First-principles data

1. cubic perovskite YRh3B, +4.5% biaxial (110) strain at constant perpendicular cell length: DFT (r2SCAN) average nearest-neighbor distance ⟨dNN⟩ 2.310 Å, minimum first-shell coordination distance d_min of B 2.137 Å, longest B–X distance (X = first-shell neighbor) 2.183 Å
2. WTe2, ultrathin sheet: revPBE calculated band gap Eg 1.24 eV
3. TaSbO5 in No. 107: CHGNet 0.3.0 (machine-learned potential) Voigt–Reuss–Hill shear modulus 45.90 GPa, E_Hill 121.6 GPa, second-order elastic constant C11 237.6 GPa, second-order elastic constant C12 136.5 GPa, second-order elastic constant C13 74.49 GPa, second-order elastic constant C33 111.4 GPa
4. MgVAsO6 in No. 8, uniaxial strain ε = +0.75% along [001]: DFT (r2SCAN) mean atomic volume 12.2 Å³/atom
5. WMoN2 in No. 156: DFT-PBEsol enthalpy of formation -0.52 eV atom⁻¹
6. SrCo3Mn4O12 in No. 204: DFT (r2SCAN) maximum local spin moment 3.520 μ_B
7. Li4InVO6 in No. 8, (001)-plane biaxial strain: +1%: DFT-PBE strain energy per atom 0.629 meV per atom, average in-plane stress (σxx + σyy)/2 (tensile > 0) 0.806 GPa
8. pseudobrookite MgTi2O5: rigid-ion Morse (force field) mean atomic volume 11.7 Å³/atom; vs measured: volume 11.37 Å³/atom (diffraction)